Simulation summary

1. Ba4Mg3ZnAl2 in Cm: PET-OMat-S (machine-learned potential) incompressibility 20 GPa
2. orthorhombic Zr-Ta-Pd-Zn compound ZrTa2Pd3Zn6 in Imm2: DFT (r2SCAN) lowest Γ-point phonon frequency excluding acoustic modes (imaginary reported as negative) 35.98 cm^-1
3. tetragonal yttrium titanium oxide (YTiO) in P4/nmm: DFT (PBEsol) DOS near EF (about ±0.2 eV) 0.918 states/eV per atom
4. half-Heusler TiPtGe in F-43m: DFT (r2SCAN) computed VBM–CBM gap 1.10 eV
5. tetragonal Ba-Ag-Ga compound BaAgGa3 in I4mm: DFT (PBEsol) C33 85.88 GPa, C44 36.65 GPa, Poisson's ratio from the Hill-averaged bulk and shear moduli 0.289, longitudinal wave speed cL in a polycrystal 3.728 km/s, isotropic aggregate VS 2.031 km/s, Debye temperature from elastic constants 239.8 K
6. tetragonal Pd-In compound PdIn2 in I4/mcm, +1.6% biaxial (100) strain at constant perpendicular cell length: hybrid DFT (HSE06) lowest Γ-point phonon frequency excluding acoustic modes (imaginary reported as negative) 73.10 cm^-1
7. TiRh5 in Cmmm: optB88-vdW cell volume per atom 14.2 Å³ per atom
8. tetragonal BaFe2SbAs in I4mm: hybrid DFT (HSE06) (remark: doubtful: a missing or small moment may come from starting with too little spin, or none; without LO-TO splitting) highest optical phonon frequency at Γ 322 cm^-1
9. Ca10MgCd in I4/mmm: DFT (LDA) formation enthalpy -0.08 eV/atom
10. orthorhombic YSO in Cmce: SevenNet-l3i5 (machine-learned potential) cell volume per atom 16.9 Å³ per atom
11. tetragonal ordered Ga0.2Al0.8P in I-4, +1% biaxial (110) strain at constant perpendicular cell length: DD-PBE0 computed VBM–CBM gap 2.27 eV
12. rhombohedral Sc-Mn-Fe-Co compound ScMnFeCo3 in R3m: r²SCAN+rVV10 formation enthalpy -0.26 eV/atom
13. monoclinic ordered ZnS0.6Te0.4 in C2, +1.5% uniaxial strain parallel to [010]: DFT (r2SCAN) (remark: without LO-TO splitting) highest optical phonon frequency at Γ 308 cm^-1
14. rhombohedral calcium nickel oxide (CaNi4O8) in R-3m, +0.5% (0001) biaxial strain: DFT (LDA) DOS near EF (about ±0.4 eV) 0.549 states/eV per atom, degree of spin polarisation around EF 22.49 %, maximum atom-resolved spin moment 1.338 μB
15. PdSnTe4 in C2/m: HSE06+D3(BJ) (remark: without LO-TO splitting) highest optical phonon frequency at Γ 205 cm^-1
16. rhombohedral Ti2NSb in R3m: hybrid DFT (HSE06) formation enthalpy -1.08 eV/atom
17. cubic ordered Ta0.5Nb0.5W in Fm-3m: rMS-RPBEl DOS near EF (about ±0.2 eV) 0.670 states/eV per atom, average band velocity magnitude at EF 7.243 10⁵ m/s
18. ScZrP2 in P4/mmm: hybrid DFT (HSE06) Debye temperature from elastic constants 540.2 K
19. KTaO3 in Pm-3m, -1.5% biaxial strain in the (110) plane: TASK computed minimum direct band gap 3.743 eV [experimental value: unstrained KTaO3 (Pm-3m): smallest direct gap 4.15 eV (295 K, spectroscopic ellipsometry)]
20. rhombohedral calcium copper silicide (CaCu2Si) in R-3m: hybrid DFT (HSE06) DOS near EF (about ±0.2 eV) 0.243 states/eV per atom, average band velocity magnitude at EF 7.985 10⁵ m/s
21. trigonal ordered In0.5Ga0.5As0.75Sb0.25 in P3m1: DFT (r2SCAN) length of lattice vector a 4.228 Å, unit-cell edge length c 14.05 Å, theoretical density 5.463 g/cc, average nearest-neighbor distance 2.554 Å, minimum first-shell distance around Sb 2.734 Å, longest Sb–neighbour distance in the first coordination sphere 2.820 Å
22. monoclinic ordered Sr0.25Ca0.75Sb2 in Cm: DFT (PBEsol) longitudinal wave speed cL in a polycrystal 3.353 km/s, isotropic aggregate VS 1.942 km/s, Debye temperature from elastic constants 211.2 K
23. cubic Ta-Cr-Fe compound Ta2CrFe in Fm-3m: MACE-MPA-0 (machine-learned potential) formation enthalpy -0.13 eV/atom
24. Rb2HfCl2I4 in C2/m, +1% uniaxial strain along [100]: DFT (PBEsol) cell volume per atom 36.9 Å³ per atom
25. D022 niobium trialuminide, -1% uniaxial strain parallel to [100]: PET-OMat-S (machine-learned potential) energy relative to the unstrained structure 0.859 meV atom⁻¹, uniaxial stress σ (positive in tension) -1.708 GPa
26. Rb2H2Se in C2/c: DFT (PBEsol) (remark: doubtful) hole effective mass (harmonic mean over directions) 2.725 m_0
27. A15 Nb3Sb, -1.2% (110) biaxial strain: DFT (r2SCAN) electron-phonon interaction constant lambda 0.331, mean free path of electrons at room temperature 5.562 nm [experimental value: unstrained Nb3Sb (A-15, Pm-3n): electron–phonon coupling constant 0.3 (average over Fermi surface, heat capacity)]
28. W3Al5 in Pmmm, on the lattice of Nb3Al5: TM DOS near EF (about ±0.2 eV) 0.707 states/eV per atom
29. SrHOI in P63mc, -3% biaxial strain in the (0001) plane: DFT (r2SCAN) (remark: without LO-TO splitting) highest optical phonon frequency at Γ 3712 cm^-1
30. rhombohedral Ga5N3As2 in R3m, constrained to the Ga5N3P2 lattice: hybrid DFT (HSE06) DOS near EF (about ±0.2 eV) 0.047 states/eV per atom
31. rhombohedral ordered Mg0.75Cd0.25Te0.25S0.75 in R3m, +0.5% uniaxial strain parallel to [11-20]: r²SCAN50 computed VBM–CBM gap 4.82 eV
32. rhombohedral B2AsP in R3m, m/n superlattice, m = 2, n = 2: DFT (r2SCAN) cell volume per atom 12.7 Å³ per atom